CoCu (P3m1) (+0.75% equibiaxial strain in (0001)) was studied in MEAM (force field), where its energy relative to the unstrained structure equals 1.204 meV per atom and its average in-plane stress (tensile positive) equals 2.188 GPa.

Within DFT (PBEsol), a nanosheet of WSSe is found to have an average nearest-neighbor distance of 2.443 Å, a distance between the outermost atomic planes of 3.244 Å, an a of 3.206 Å and an avg. NN distance at the W site (6 neighbors) of 2.462 Å.

Within DFT (r2SCAN), anatase TiO₂ ((001)-plane biaxial strain: +2.4%, cell clamped out of plane) is found to have an electron band mass of 0.67 mₑ. In the lab, unstrained TiO2 (anatase, I41/amd) shows an electron mass of 1 m_e (smallest effective mass, slightly oxygen-deficient).

ZnSiSb₂ (P3m1) was studied in PET-MAD-S 1.6 (machine-learned potential), where its formation energy from the elements equals 0.0 eV atom⁻¹.

Within DFT (r2SCAN), a nanosheet of TiCl₃ is found to have a highest spin moment of any atom of 0.885 Bohr magnetons.

Within DFT-LDA, W₂GeSi₃ (Pm) (under uniaxial strain of +3% in the [001] direction) is found to have an electronic density of states near the Fermi level (within about 0.4 eV) of 0.171 states/eV per atom.

Fe₃Au (Pm3̄m) was studied in AM05, where its cell volume per atom equals 13 A^3/atom.

LiGaSe₂ (I4̄2d) was studied in DFT (PBE), where its θ_D^el equals 242.2 K.

Al₄P₃As (Cm) was studied in PET-OMAD-S (machine-learned potential) (remark: without LO-TO splitting), where its top zone-centre optical mode equals 428 1/cm.

BiInAsSb (R3m) was studied in MACE-MPA-0 (machine-learned potential) (remark: without LO-TO splitting), where its top zone-centre optical mode equals 122 1/cm.

Within rSCAN, PtSi (P2₁3) is found to have an electronic density of states near the Fermi level (within about 0.2 eV) of 0.203 states/eV per atom.

Within DFT (PBE), a sheet of Sb4Se3Te3 (-3% biaxial strain in its plane) is found to have a CBM depth below vacuum of 4.5 eV.

Ta₂W₂Se₅Te₃ (P3m1) was studied in optB88-vdW (remark: doubtful: the average over energy may be far from the value at the Fermi level itself, and can even change the other way), where its electronic density of states near the Fermi level (within about 0.4 eV) equals 0.413 states/eV per atom.

CsAlH₄ (Pnma) was studied in PET-MAD-S 1.6 (machine-learned potential), where its formation energy from the elements equals -0.3 eV atom⁻¹. When CsAlH4 (phase not stated) is measured, the formation enthalpy is -165 kJ/mol (298 K).

Within DFT (PBE), Pb6SSe2Te3 (C2) (remark: doubtful) is found to have an electron band mass of 0.15 mₑ.

HfZr3Si4 (Pm) was studied in PET-OMat-S (machine-learned potential), where its formation energy from the elements equals -0.9 eV atom⁻¹.

HfTiSi₂ (P2₁/m) was studied in MACE-MPA-0 (machine-learned potential), where its cell volume per atom equals 16 A^3/atom.

Within DFT (PBEsol), perovskite BaZrS₃ (Pnma) (+1.5% equibiaxial strain in (010)) is found to have an electron band mass of 0.29 mₑ.

In2GaAlO6 (R3) (+1.5% biaxial strain in the (11-20) plane) was studied in SevenNet-l3i5 (machine-learned potential), where its energy relative to the unstrained structure equals 4.085 meV per atom and its average in-plane stress (tensile positive) equals 3.848 GPa.

Within DFT (r2SCAN), KBiSn₂O₆ (P4/mmm) is found to have an electron band mass of 0.38 mₑ.

VO₂ (I4₁/amd) (with the lattice vectors of HfO₂) was studied in RPBE, where its computed VBM–CBM gap equals 0.0 eV. As measured, unstrained VO2 (monoclinic M) has a band gap of 0.7 eV (approximate, insulating low-temperature phase).

Within PBEsol+D3(BJ), InAs (-1.2% equibiaxial strain in (111)) is found to have a computed VBM–CBM gap of 0.0 eV. Experimentally, unstrained InAs (zincblende, F-43m) has a band gap of 0.36 eV (298 K).

Within DFT (PBE), HfVMoN3 (P3m1) (at 4.5 GPa) is found to have a cell volume per atom of 10 A^3/atom.

Within hybrid DFT (HSE06), NiNb₂O₆ (P1̄) (with the lattice vectors of NiV₂O₆) is found to have a net magnetic moment μ of 0.2 μB/atom.

Within revTPSS, TlSe-type TlInS₂ (I4/mcm) is found to have a computed VBM–CBM gap of 0.9 eV. As measured, TlInS2 (layered, C2/c) has a band gap of 2.28 eV (fundamental absorption edge).

Ga₃AlAs₄ (Amm2) was studied in HSE06@PBE, where its computed smallest valence-to-conduction band gap at the same k-point equals 1.102 eV. In experiments on Ga0.75Al0.25As (alloy, F-43m), the band gap is 1.81 eV (film, 300 K, direct, reflectivity).

rhombohedral BaTiO₃ (R3m) was studied in DFT (PBE), where its formation energy from the elements equals -3.1 eV atom⁻¹. In experiments on BaTiO3 (P4mm), the formation enthalpy is -1659.8 kJ/mol, or -3.4405 eV/atom (298 K).

Within MACE-MPA-0 (machine-learned potential), CrTiN2 (P63/mmc) is found to have a compression modulus of 224 GPa.

Ni2GeSi (Pmm2) (+1% uniaxial strain along [100]) was studied in PET-OMat-S (machine-learned potential), where its cell volume per atom equals 12 A^3/atom.

CoPd₃ (P4/mmm) (at p = 4 GPa) was studied in DFT (PBEsol), where its cell volume per atom equals 14 A^3/atom.

Within hybrid DFT (HSE06), Rb₄VS₄ (P4̄3m) (+2% equibiaxial strain in (110)) is found to have a net magnetic moment μ of 0.1 μB/atom.

A nanosheet of C (uniaxial strain ε_yy = +0.75%, y in-plane and ⊥ shortest lattice vector) was studied in hybrid DFT (HSE06), where its computed VBM–CBM gap equals 0.0 eV.